Crystal & Symmetry & System & Functional & Remark & Result & measured \\
\hline
rhombohedral CdO3Sn & - & - & HSE06 & - & calculated largest energy gap near the Fermi level 2.743 eV; calculated highest occupied to lowest unoccupied eigenvalue gap 2.743 eV & band gap = 3.07 eV (ilmenite) \\
MgSiO3 & Imm2 & S substituting for O (site 1 of 4), 1 in 18 & PBEsol & - & calculated largest energy gap near the Fermi level 3.089 eV; calculated highest occupied to lowest unoccupied eigenvalue gap 3.089 eV & undoped MgSiO3 (enstatite, Pbca): band gap = 8.8 eV (300 K, normal-incidence specular reflectance) \\
FeGa3 & P42/mnm & Pt substituting for Fe, 1 in 8 & PBEsol & doubtful: the moment doesn't fit the electron count, so bands are partly filled on this k-mesh & calculated largest energy gap near the Fermi level 0.212 eV; calculated highest occupied to lowest unoccupied eigenvalue gap 0.000 eV & - \\
Ag2AuF6Ga & C2/m, #12 & - & CAM-B3LYP & - & calculated largest energy gap near the Fermi level 5.927 eV; calculated highest occupied to lowest unoccupied eigenvalue gap 5.927 eV & - \\
Cd5SSe2Te2 & Cm, #8 & - & TASK & - & calculated largest energy gap near the Fermi level 1.772 eV; calculated highest occupied to lowest unoccupied eigenvalue gap 1.772 eV & - \\
Ag2CuPS4 & I-4, #82 & silicon substituting for phosphorus, sublattice concentration 1/4 & vdW-DF2 & - & calculated largest energy gap near the Fermi level 0.770 eV; calculated highest occupied to lowest unoccupied eigenvalue gap 0.000 eV & - \\
orthorhombic antiperovskite OSiSr3 & - & - & rev-vdW-DF2 & - & calculated largest energy gap near the Fermi level 0.222 eV; calculated highest occupied to lowest unoccupied eigenvalue gap 0.222 eV & band gap = 0.84 eV (powder, diffuse reflectance) \\
SSe4Te3Zn8 & Pm, #6 & neutral tellurium monovacancy (site 2 of 3), periodic cell with 32 atoms & DSH & - & calculated largest energy gap near the Fermi level 1.883 eV; calculated highest occupied to lowest unoccupied eigenvalue gap 1.883 eV & - \\
AsAu2Ba4P & P2/m, #10 & - & HSE06 & - & calculated largest energy gap near the Fermi level 1.193 eV; calculated highest occupied to lowest unoccupied eigenvalue gap 1.193 eV & - \\
Al2InNP2 & I-4m2, #119 & - & HSE06 & - & calculated largest energy gap near the Fermi level 1.017 eV; calculated highest occupied to lowest unoccupied eigenvalue gap 1.017 eV & - \\
LiO2RbZn & C2/m, #12 & indium substituting for zinc, sublattice concentration 1/6 & HSE06 & - & calculated largest energy gap near the Fermi level 2.808 eV; calculated highest occupied to lowest unoccupied eigenvalue gap 0.000 eV & - \\
O6Pb2SnTi & R3, #146 & neutral lead monovacancy (site 1 of 2), periodic cell with 30 atoms & HSE06 & doubtful: it relaxed to a cell whose proportions differ from the given one's by over 8% & calculated largest energy gap near the Fermi level 3.297 eV; calculated highest occupied to lowest unoccupied eigenvalue gap 3.297 eV & - \\
AlGa7N8 & P3m1, #156 & magnesium substituting for gallium (site 2 of 7), x_Mg = 14.3% & r2SCAN+SOC & - & calculated largest energy gap near the Fermi level 1.663 eV; calculated highest occupied to lowest unoccupied eigenvalue gap 0.000 eV & - \\
FeSi-type RuSi & - & iridium substituting for ruthenium, x_Ir = 25% & MN12-SX & - & calculated largest energy gap near the Fermi level 0.209 eV; calculated highest occupied to lowest unoccupied eigenvalue gap 0.000 eV & undoped RuSi (P213): band gap = 0.31 eV (activated resistivity) \\
Ni3V2O8 & Cmce & In substituting for Ni (site 2 of 2), 1 in 6 & PBEsol & - & calculated largest energy gap near the Fermi level 0.580 eV; calculated highest occupied to lowest unoccupied eigenvalue gap 0.000 eV & undoped Ni3V2O8 (Kagome staircase, commensurate antiferromagnetic state, Cmce): band gap = 2.35 eV (single crystal, 1.6 K, optical absorption) \\
HgSe3Te3Zn5 & P3m1, #156 & neutral interstitial tellurium, periodic cell with 36 atoms & M08-SO & - & calculated largest energy gap near the Fermi level 3.261 eV; calculated highest occupied to lowest unoccupied eigenvalue gap 3.261 eV & - \\
SSb2Te2 & - & bismuth substituting for tellurium (site 1 of 4) in a sheet, sublattice concentration 1/8 & PBEsol+D3(BJ) & - & calculated largest energy gap near the Fermi level 0.568 eV; calculated highest occupied to lowest unoccupied eigenvalue gap 0.000 eV & - \\
As2Cd & I4122, #98 & manganese substituting for cadmium, sublattice concentration 1/16 & DD-PBE0 & - & calculated largest energy gap near the Fermi level 0.677 eV; calculated highest occupied to lowest unoccupied eigenvalue gap 0.677 eV; total spin moment ms of the cell 5 Bohr magnetons; largest single-site spin moment (m_max) 4.393 Bohr magnetons & undoped As2Cd (tetragonal, I4122): band gap = 1.0 eV \\
Bi2CaLi2Na2 & R-3m, #166 & phosphorus substituting for bismuth, sublattice concentration 1/8 & HSE06 & - & calculated largest energy gap near the Fermi level 0.881 eV; calculated highest occupied to lowest unoccupied eigenvalue gap 0.881 eV & - \\
pyrite-type GeN2 & Pa-3 & P substituting for N, 1 in 16 & HSE06 & - & calculated largest energy gap near the Fermi level 2.824 eV; calculated highest occupied to lowest unoccupied eigenvalue gap 2.824 eV & - \\
MoRb4S4 & P-43m, #215 & - & HSEsol & doubtful & calculated largest energy gap near the Fermi level 1.529 eV & - \\
Ag2CdS3SeSn & Cm, #8 & lead substituting for silver, sublattice concentration 1/8 & r2SCAN & - & calculated largest energy gap near the Fermi level 0.687 eV; calculated highest occupied to lowest unoccupied eigenvalue gap 0.000 eV & - \\
Cd3MgSTe3 & P3m1, #156 & - & HLE17 & - & calculated largest energy gap near the Fermi level 1.570 eV; calculated highest occupied to lowest unoccupied eigenvalue gap 1.570 eV & - \\
O2Sc & C2/m, #12 & - & B3LYP & - & calculated largest energy gap near the Fermi level 5.532 eV; calculated highest occupied to lowest unoccupied eigenvalue gap 5.532 eV & - \\
Ca2LaO6Ta & R-3, #148 & - & CAM-B3LYP & - & calculated largest energy gap near the Fermi level 8.504 eV; calculated highest occupied to lowest unoccupied eigenvalue gap 8.504 eV & - \\
Ga7Te10 & R32, #155 & mercury substituting for gallium (site 1 of 3), sublattice concentration 1/14 & HSE06 & - & calculated largest energy gap near the Fermi level 1.624 eV; calculated highest occupied to lowest unoccupied eigenvalue gap 0.000 eV & - \\
wurtzite SeZn & - & antimony substituting for selenium, sublattice concentration 1/18 & r2SCAN+D3(BJ) & - & calculated largest energy gap near the Fermi level 1.323 eV; calculated highest occupied to lowest unoccupied eigenvalue gap 0.000 eV & undoped SeZn (wurtzite, P63mc): band gap = 2.8 eV \\
CaN2Si & I-42d, #122 & antimony substituting for silicon, sublattice concentration 1/16 & HSE06 & - & calculated largest energy gap near the Fermi level 3.141 eV; calculated highest occupied to lowest unoccupied eigenvalue gap 1.014 eV; total spin moment ms of the cell 1 Bohr magnetons; largest single-site spin moment (m_max) 0.125 Bohr magnetons & undoped CaN2Si (orthorhombic, Pbca): optical gap = 4.16 eV (powder, diffuse reflection spectrum) \\
Cd2Se2Te3Zn3 & Cm, #8 & phosphorus substituting for selenium (next to 2 Cd and 2 Zn), sublattice concentration 1/6 & r2SCAN & - & calculated largest energy gap near the Fermi level 1.376 eV; calculated highest occupied to lowest unoccupied eigenvalue gap 0.000 eV & - \\
monoclinic Ba2O4Ti & - & bromine substituting for oxygen (site 1 of 4), sublattice concentration 1/16 & r2SCAN & - & calculated largest energy gap near the Fermi level 3.047 eV; calculated highest occupied to lowest unoccupied eigenvalue gap 1.285 eV & - \\
MgZn2O3 & Amm2 & - & SOGGA11-X & - & calculated largest energy gap near the Fermi level 5.109 eV; calculated highest occupied to lowest unoccupied eigenvalue gap 5.109 eV & MgZn2O3 (alloy, P63mc): band gap = 3.99 eV (film, optical transmission) \\
Mo3Se6Te2W & Imm2, #44 & neutral tungsten antisite on the selenium site (site 1 of 3), periodic cell with 24 atoms & HSE06 & doubtful: the run may have ended in a false, metastable or unconverged electronic or spin state & calculated largest energy gap near the Fermi level 0.251 eV; calculated highest occupied to lowest unoccupied eigenvalue gap 0.000 eV & - \\